According to r2SCAN, Ca3Mg (Pm-3m) has a cell parameter a of 5.283 angstrom, a mass per unit volume of 1.627 g cm⁻³ and a mean distance to the closest neighbouring atom of 3.736 angstrom.
At the r2SCAN+D3(BJ) level, SiC (silicon carbide) (Cmmm) (P = 9 GPa) shows a cell parameter a of 3.593 angstrom, a unit cell dimension b of 9.562 angstrom, a lattice parameter c of 3.094 angstrom, a mass per unit volume of 2.505 g cm⁻³, a mean distance to the closest neighbouring atom of 1.601 angstrom and a distance from carbon to the closest atom in its first coordination shell of 1.363 angstrom. Experiment gives SiC (α, P63mc) at ambient pressure a density of 3.2 g/cm³ (ceramic, sintered).
According to r2SCAN, Ti2Ni (I4/mmm) (+1.2% isotropic strain within the (001) plane) has a cell parameter a of 3.028 angstrom, a lattice parameter c of 9.544 angstrom, a mass per unit volume of 5.862 g cm⁻³, a mean distance to the closest neighbouring atom of 2.615 angstrom, a distance from titanium to the closest atom in its first coordination shell of 2.615 angstrom and a maximum distance from Ti to its first-shell neighbors of 3.271 angstrom.
According to r2SCAN, IrGe (P63/mmc) has a cell parameter a of 3.689 angstrom, a lattice parameter c of 5.489 angstrom, a mass per unit volume of 13.60 g cm⁻³, a mean distance to the closest neighbouring atom of 2.533 angstrom and an average bond length from Ge to its 6 closest atoms of 2.533 angstrom.
According to HSE06, Fr2CuAgO4 (Amm2) (under uniaxial strain of +1% in the [100] direction) has a cell parameter a of 5.759 angstrom, a unit cell dimension b of 5.507 angstrom, a lattice parameter c of 12.44 angstrom, a mass per unit volume of 5.734 g cm⁻³, a mean distance to the closest neighbouring atom of 2.144 angstrom and a distance from oxygen to the closest atom in its first coordination shell of 1.828 angstrom.
According to r2SCAN, IrAg7 (Fm-3m) has a cell parameter a of 8.120 angstrom, a mass per unit volume of 11.75 g cm⁻³, a mean distance to the closest neighbouring atom of 2.871 angstrom, a distance from iridium to the closest atom in its first coordination shell of 2.871 angstrom and a maximum distance from Ir to its first-shell neighbors of 2.871 angstrom.
At the PBEsol level, Ti2NbAl3 (P-6m2) shows a cell parameter a of 2.873 angstrom, a lattice parameter c of 13.84 angstrom, a mass per unit volume of 4.524 g cm⁻³ and a mean distance to the closest neighbouring atom of 2.832 angstrom.
At the HSE06 level, gamma-caesium lead iodide (Pnma) (-0.5% isotropic strain within the (001) plane) shows a cell parameter a of 10.74 angstrom, a unit cell dimension b of 4.837 angstrom, a lattice parameter c of 18.17 angstrom, a mass per unit volume of 5.071 g cm⁻³, a mean distance to the closest neighbouring atom of 3.336 angstrom and a distance from cesium to the closest atom in its first coordination shell of 3.951 angstrom. Experiment gives CsPbI3 (Pnma) a = 8.864, b = 12.484, c = 8.578 Å (295 K, diffraction, on the paper's own axes).
At the HSE06 level, Mg3BN3 (P63/mmc) (-3% biaxial strain in the (0001) plane) shows a cell parameter a of 3.424 angstrom, a lattice parameter c of 16.26 angstrom, a mass per unit volume of 2.529 g cm⁻³, a mean distance to the closest neighbouring atom of 1.725 angstrom, a distance from boron to the closest atom in its first coordination shell of 1.334 angstrom and a maximum distance from B to its first-shell neighbors of 1.334 angstrom. In the lab, Mg3BN3 (hexagonal, Mg3BN3(I), low-pressure phase, P63/mmc) shows a density of 2.4 g/cm³ (calculated from lattice parameters). In the lab, unstrained Mg3BN3 (P63/mmc) shows a = 3.545, c = 16.035 Å (diffraction).
At the r2SCAN level, Al3As2Sb (I-4m2) (-4.5% isotropic strain within the (001) plane) shows a cell parameter a of 3.950 angstrom, a lattice parameter c of 18.24 angstrom, a mass per unit volume of 4.114 g cm⁻³, a mean distance to the closest neighbouring atom of 2.469 angstrom, a distance from aluminum to the closest atom in its first coordination shell of 2.444 angstrom and a maximum distance from Al to its first-shell neighbors of 2.592 angstrom.
According to r2SCAN, InGa3P4 (P3m1) has a cell parameter a of 3.919 angstrom, a lattice parameter c of 12.98 angstrom, a mass per unit volume of 4.307 g cm⁻³ and a mean distance to the closest neighbouring atom of 2.384 angstrom.
At the r2SCAN level, SrPdCuZn (R3m) shows a cell parameter a of 4.328 angstrom, a lattice parameter c of 15.85 angstrom, a mass per unit volume of 6.258 g cm⁻³ and a mean distance to the closest neighbouring atom of 2.652 angstrom.
According to HSE06, LaWN3 (lanthanum tungsten nitride) (Pmc2_1) has a cell parameter a of 3.935 angstrom, a unit cell dimension b of 5.661 angstrom, a lattice parameter c of 5.808 angstrom, a mass per unit volume of 9.363 g cm⁻³, a mean distance to the closest neighbouring atom of 2.002 angstrom and an average bond length from W to its 6 closest atoms of 2.039 angstrom.
At the r2SCAN level, TaAu3 (P-6m2) shows a cell parameter a of 2.943 angstrom, a lattice parameter c of 9.414 angstrom, a mass per unit volume of 18.16 g cm⁻³ and a mean distance to the closest neighbouring atom of 2.866 angstrom.
At the r2SCAN+rVV10 level, Pb5SnS5Te (P3m1) (-2% isotropic strain within the (11-20) plane) shows a cell parameter a of 4.088 angstrom, a lattice parameter c of 22.40 angstrom, a mass per unit volume of 7.251 g cm⁻³, a mean distance to the closest neighbouring atom of 2.867 angstrom, a distance from sulfur to the closest atom in its first coordination shell of 2.836 angstrom and a maximum distance from S to its first-shell neighbors of 3.188 angstrom.
At the rVV10 level, Sn2PtS2Se4 (P3m1) shows a cell parameter a of 3.830 angstrom, a lattice parameter c of 16.99 angstrom, a mass per unit volume of 6.250 g cm⁻³ and a mean distance to the closest neighbouring atom of 2.655 angstrom.
According to r2SCAN, NaSc2BiO6 (R3) (at 8 GPa) has a cell parameter a of 5.397 angstrom, a lattice parameter c of 14.31 angstrom, a mass per unit volume of 5.767 g cm⁻³ and a mean distance to the closest neighbouring atom of 2.059 angstrom.
According to r2SCAN, TiPtCuAl (F-43m) has a cell parameter a of 6.114 angstrom, a mass per unit volume of 9.690 g cm⁻³ and a mean distance to the closest neighbouring atom of 2.648 angstrom.
According to r2SCAN, YPd4Ag (F-43m) has a cell parameter a of 7.485 angstrom, a mass per unit volume of 9.860 g cm⁻³ and a mean distance to the closest neighbouring atom of 2.793 angstrom.
According to r2SCAN, ordered Mg0.75Zn0.25O (Pmm2) (+3% isotropic strain within the (001) plane) has a cell parameter a of 3.584 angstrom, a unit cell dimension b of 4.346 angstrom, a lattice parameter c of 5.809 angstrom, a mass per unit volume of 3.713 g cm⁻³, a mean distance to the closest neighbouring atom of 1.999 angstrom and a distance from magnesium to the closest atom in its first coordination shell of 1.993 angstrom.
At the r2SCAN level, Cu3AsS2Se2 (C2) shows a cell parameter a of 12.01 angstrom, a unit cell dimension b of 5.404 angstrom, a lattice parameter c of 5.419 angstrom, a mass per unit volume of 5.138 g cm⁻³, a mean distance to the closest neighbouring atom of 2.298 angstrom and a lattice angle β of the conventional cell of 116.3 deg.
According to r2SCAN, La2Y2Sn2O (I4/mmm) has a cell parameter a of 4.688 angstrom, a lattice parameter c of 17.19 angstrom, a mass per unit volume of 6.231 g cm⁻³ and a mean distance to the closest neighbouring atom of 2.785 angstrom.
At the r2SCAN level, LaTe2 (C2/m) shows a cell parameter a of 9.138 angstrom, a unit cell dimension b of 5.807 angstrom, a lattice parameter c of 8.601 angstrom, a mass per unit volume of 5.831 g cm⁻³, a mean distance to the closest neighbouring atom of 3.122 angstrom and a lattice angle β of the conventional cell of 100.4 deg. In the lab, LaTe2 (Fe2As structure, P4/nmm) shows a density of 6.82 g/cm³.
According to r2SCAN, CoCu2In2 (P3m1) (P = 16 GPa) has a cell parameter a of 3.997 angstrom, a lattice parameter c of 5.274 angstrom, a mass per unit volume of 9.459 g cm⁻³ and a mean distance to the closest neighbouring atom of 2.459 angstrom.
At the PBEsol level, CdPb3Sn2S6 (Pm) (P = 3 GPa) shows a cell parameter a of 5.730 angstrom, a unit cell dimension b of 3.993 angstrom, a lattice parameter c of 12.07 angstrom, a mass per unit volume of 6.999 g cm⁻³, a mean distance to the closest neighbouring atom of 2.777 angstrom and a distance from tin to the closest atom in its first coordination shell of 2.737 angstrom.
At the r2SCAN level, Zr2InN MAX phase shows a cell parameter a of 3.292 angstrom, a lattice parameter c of 14.90 angstrom, a mass per unit volume of 7.395 g cm⁻³, a mean distance to the closest neighbouring atom of 2.486 angstrom, a distance from indium to the closest atom in its first coordination shell of 3.120 angstrom and a maximum distance from In to its first-shell neighbors of 3.292 angstrom. Experimentally, it has a = 3.27, c = 14.83 Å (MAX phase) and a density of 7.53 g/cm³ (hexagonal, X-ray density).
According to r2SCAN, W2Co3Al (Cmmm) (-2.4% isotropic strain within the (001) plane) has a cell parameter a of 4.118 angstrom, a unit cell dimension b of 12.68 angstrom, a lattice parameter c of 2.763 angstrom, a mass per unit volume of 13.15 g cm⁻³, a mean distance to the closest neighbouring atom of 2.404 angstrom and a distance from aluminum to the closest atom in its first coordination shell of 2.305 angstrom.
At the r2SCAN level, HfTa2MoO6 (R3) (remark: doubtful: two programs disagree under PBEsol) shows a cell parameter a of 5.015 angstrom.
At the HSE06 level, AgBiF4 (I41/amd) shows a cell parameter a of 5.767 angstrom, a lattice parameter c of 11.18 angstrom, a mass per unit volume of 7.020 g cm⁻³, a mean distance to the closest neighbouring atom of 2.413 angstrom, a distance from fluorine to the closest atom in its first coordination shell of 2.382 angstrom and a maximum distance from F to its first-shell neighbors of 2.884 angstrom.
At the r2SCAN level, Ca2PtGaO6 (R-3) (P = 4 GPa) shows a cell parameter a of 5.457 angstrom, a lattice parameter c of 12.84 angstrom, a mass per unit volume of 6.634 g cm⁻³, a mean distance to the closest neighbouring atom of 2.014 angstrom, a distance from gallium to the closest atom in its first coordination shell of 1.947 angstrom and a maximum distance from Ga to its first-shell neighbors of 1.947 angstrom.
According to HSE06, SbGa3Se4Te2 (Cm) has a cell parameter a of 13.53 angstrom, a unit cell dimension b of 3.986 angstrom, a lattice parameter c of 13.20 angstrom, a mass per unit volume of 4.921 g cm⁻³, a mean distance to the closest neighbouring atom of 2.461 angstrom and a lattice angle β of the conventional cell of 121.2 deg.
According to r2SCAN, SrV2O6 (strontium metavanadate) (C2/m) has a cell parameter a of 9.292 angstrom, a unit cell dimension b of 3.634 angstrom, a lattice parameter c of 7.394 angstrom, a mass per unit volume of 4.026 g cm⁻³, a mean distance to the closest neighbouring atom of 1.802 angstrom and a lattice angle β of the conventional cell of 109.4 deg.